Bi₂O₂Te [I4/mmm, No. 139], Se substitutional on O (Se(O)) by the study of a defect (r2SCAN, against HSE06's band edges) => mid-gap defect formation energy in the most favourable chemical-potential limit 2.31 eV
Gd7InNb8O32 [C2] by r2SCAN meta-GGA => formation energy from the elements -3.29 eV atom⁻¹
Hf₂Ga₂Al [Fdd2, No. 43] by r2SCAN meta-GGA => volume per atom 17.5 Å3/atom
FeVO₄-II by r2SCAN+U => K_0 101 GPa; vs observed: FeVO4 (P2/c): bulk modulus = 174 GPa (high-pressure powder XRD)